## NO6PRb2 [Pm]
SevenNet-0 (machine-learned potential) results
lowest optical phonon at the zone centre (negative if imaginary): 21.93 cm⁻¹

## ordered YGa0.5In0.5N2 [I-4m2], at the lattice parameters of Y2ScInN4
GGA-PBE results
remark: without LO-TO splitting
top optical phonon: 443 cm-1

## CrMoO8Pb2 [I-4m2]
MACE-MPA-0 (machine-learned potential) results
volume: 17.4 Å³/atom

## hexagonal zinc telluride [P63mc], +1% equibiaxial strain in (0001)
r²SCAN results
theoretical smallest direct gap: 1.638 eV
lab value: ZnTe (P63mc): band gap 2.3 eV (nanostructure, micro-photoluminescence of single nanowires at room temperature)

## BaSrTbTaO6 [F-43m]
SevenNet-l3i5 (machine-learned potential) results
energy of formation: -3.13 eV/atom

## ordered CdS0.5Se0.5 [P-4m2], ordered P-4m2 structure with 33% unlike-atom pairs
GGA-PBEsol results
energy relative to the I212121 order: 0.698 meV/atom

## CsLaAsCl [R3m]
PET-OMAD-S (machine-learned potential) results
bulk modulus: 27 GPa

## HfO4V [Pmn21]
GGA-PBE results
remark: doubtful: it includes the strain energy of another functional's geometry
energy of formation: -2.93 eV/atom

## Ga2NP [P-6m2], at the lattice parameters of Al2NP
GGA-PBE results
theoretical band gap: 0.00 eV

## BCo3V3 [Fd-3m]
GGA-PBE results
lattice constant a: 10.80 Å

## GaN4Sr2Ta [P4mm]
GGA-PBEsol results
density: 6.705 g/cm³
mean distance to the nearest neighbour: 2.082 Å
lattice constant a: 3.894 Å
lattice constant c: 7.872 Å
mean distance from the Ta site to its first shell of neighbours: 1.882 Å

## MoN2Nb [P-6m2], +1% equibiaxial strain in (0001)
PW91 results
density of states within about 0.2 eV of the Fermi level: 0.477 states/eV per atom
mean Fermi velocity: 3.731 10⁵ m/s
energy relative to the unstrained cell: 4.250 meV/atom
mean in-plane stress, positive in tension: 6.474 GPa

## LaInGa [P-6m2]
SevenNet-0 (machine-learned potential) results
remark: without LO-TO splitting
top optical phonon: 168 cm-1

## cubic titanium carbide
GFN1-xTB (tight binding) results
bulk modulus: 273 GPa
lab value: bulk modulus 240 GPa

## B2 RuAl [Pm-3m], +2.4% uniaxial strain along [110]
GGA-PBE results
density of states within about 0.2 eV of the Fermi level: 0.813 states/eV per atom
mean Fermi velocity: 5.396 10⁵ m/s
energy relative to the unstrained cell: 6.728 meV/atom
uniaxial stress, positive in tension: 6.507 GPa

## HTaV [Cm]
r²SCAN results
remark: doubtful: it includes the strain energy of another functional's geometry
energy of formation: -0.15 eV/atom

## GaPRu2 [P21], uniaxial strain ε = -3% along [001]
GGA-PBEsol results
longest distance from Ru to its first shell of neighbours: 2.505 Å
mean transverse strain: 1.133 %

## LaLi4Rb [P6/mmm]
GGA-PBE results
theoretical band gap: 0.00 eV

## ordered AlP0.5As0.5 [R3m], uniaxial strain ε = -1% along [1-100]
PBE+D4 results
energy relative to the unstrained cell: 0.799 meV/atom
uniaxial stress, positive in tension: -1.189 GPa

## BFeN2 [P-3m1]
rev-vdW-DF2 results
volume: 9.7 Å³/atom

## GdRh4C [P6/mmm]
PBE+U results
largest spin moment on one atom: 6.920 μB

## ordered Ga0.5Al0.5N [Pmn21], uniaxial strain ε = +1.2% along [100]
WC results
hole mass (harmonic mean over directions): 0.563 m_e

## ordered TlAlS0.5Se1.5 [P3m1]
PBE+D3(BJ) results
mean electron mass: 0.10 m_e

## MoN6Ti5 [C2/m], uniaxial strain ε = -3.6% along [001]
PET-MAD-S 1.6 (machine-learned potential) results
volume: 9.4 Å³/atom

## ordered PbHf0.5Zr0.5O3 [Fm-3m]
r²SCAN results
volume: 14.3 Å³/atom

## BiCu3P [Pmm2]
r2SCAN+D3(BJ) results
remark: doubtful: it includes the strain energy of another functional's geometry
energy of formation: 0.15 eV/atom

## ordered Cd0.8Hg0.2S0.4Te0.6 [Cm], +2% equibiaxial strain in (100)
GGA-PBE results
longest distance from Hg to its first shell of neighbours: 2.896 Å
strain normal to the (100) plane: -1.967 %

## ordered Al0.5In0.5GaO3 [P-3m1]
GGA-PBE results
bulk modulus: 180 GPa

## ordered PbHf0.5Ti0.5O3 [P4mm]
GGA-PBEsol results
remark: doubtful: it includes the strain energy of another functional's geometry
energy relative to the Pmm2 structure: -5.49 meV/atom

## In5PAs2Sb2 [R3m], -1.5% biaxial strain in the (0001) plane
PET-OMat-S (machine-learned potential) results
volume: 31.1 Å³/atom

## HfO6Pb2Sn [I4/m], -0.8% equibiaxial strain in (100)
SevenNet-l3i5 (machine-learned potential) results
energy relative to the unstrained cell: 1.544 meV/atom
mean in-plane stress, positive in tension: -2.214 GPa

## NiRu2 [P-62m]
GGA-PBE results
volume: 12.9 Å³/atom